First-principles data

| Formula | Symmetry | Case | measured | Method | Theoretical band gap [eV] |
|---|---|---|---|---|---|
| AgCuSn intermetallic | F-43m, no. 216 | - | - | revPBE | 0.00 |
| gallium aluminum antimonide Ga2AlSb3 | I-4m2, no. 119 | - | - | DFT (PBE) | 0.46 |
| 2H-CSi | - | (10-10)-plane biaxial strain: -0.5% | unstrained CSi (2H, P63mc): band gap = 3.3 eV (298 K, indirect, approximate) | HSE06@PBE | 3.18 |
| Ti3Al intermetallic | P6_3/mmc, no. 194 | - | band gap = 0 eV (metallic, no gap) | MS2 | 0.00 |
| AlAs2Ga2Sb | I-4m2, no. 119 | - | - | DFT (PBE) | 0.17 |
| fluorite-type SrCl2 | Fm-3m | -4.5% uniaxial strain along [111] | unstrained SrCl2 (Fm-3m): band gap = 7.5 eV (Cl K and L2) | DFT (r2SCAN) | 5.98 |
| anti-CdCl2-type Cs2O | - | at 3 gigapascals | Cs2O (R-3m) at ambient pressure: band gap = 2.0 eV | HSE06@PBE | 3.21 |
| HfO8Si2Zr | I-4m2, no. 119 | - | - | HSE06@PBE | 6.98 |
| B1 BrNa | - | +3% (111) biaxial strain, out-of-plane dimension fixed | unstrained BrNa (NaCl structure, Fm-3m): band gap = 7.5 eV | GW (G₀W₀@LDA) | 6.37 |
| yttrium boride YB6 | Pm-3m, no. 221 | (001)-plane biaxial strain: +1.5% | - | DFT (PBEsol) | 0.00 |
| KI | Fm-3m | at 3 GPa | KI (rocksalt, Fm-3m) at ambient pressure: band gap = 6.0 eV | HSE06@PBE | 5.37 |
| LiI | Fm-3m | +2% uniaxial strain along [001], other dimensions held | unstrained LiI (Fm-3m): band gap = 5.9 eV | PBE0 | 5.96 |
| Al2BP3 | P3m1, no. 156 | - | - | HSE06@PBE | 1.69 |
| Al3AsPSb | Imm2, no. 44 | - | - | HSE06@PBE | 1.71 |
| potassium gold fluoride KAuF6 | R-3m, no. 166 | - | - | vdW-DF-cx | 2.22 |
| GeSi3 | P3m1, no. 156 | (0001)-plane biaxial strain: -1% | - | DFT (PBE) | 0.43 |
| fluorite-type H2La | Fm-3m, no. 225 | at 2.5 gigapascals | H2La (Fm-3m) at ambient pressure: band gap = 0 eV (metallic, no gap) | DFT (PBE) | 0.00 |
| gallium aluminum nitride Ga3AlN4 | P3m1, no. 156 | - | Al0.25Ga0.75N (alloy): optical gap = 4.2 eV (film, nanostructure, 10 K, approximate absorption edge, waveguide layer in GaN quantum dot heterostructure, photoluminescence excitation) | GW (G₀W₀@PBE) | 3.61 |
| cubic Na2S | - | at 2 gigapascals | - | GW (G₀W₀@PBE) | 4.47 |
| antiperovskite Sc3InC | Pm-3m | on the lattice of Sc3AlC | - | DFT (PBEsol) | 0.00 |
| cubic AsB | F-43m, no. 216 | - | band gap = 1.82 eV (zincblende) | DFT (PBEsol) | 1.08 |
| rock-salt CaSe | Fm-3m | +2.4% biaxial strain in the (001) plane, other dimensions held | unstrained CaSe (NaCl type, Fm-3m): band gap = 3.85 eV (single crystal, 2 K, indirect, X conduction band to Gamma valence band) | hybrid DFT (HSE06) | 3.12 |
| rubidium silver bismuth chloride Rb2AgBiCl6 | Fm-3m, no. 225 | - | - | SCAN | 1.96 |
| chalcopyrite AgAlTe2 | - | - | band gap = 2.27 eV (chalcopyrite, 300 K) | HSE06@PBE | 2.01 |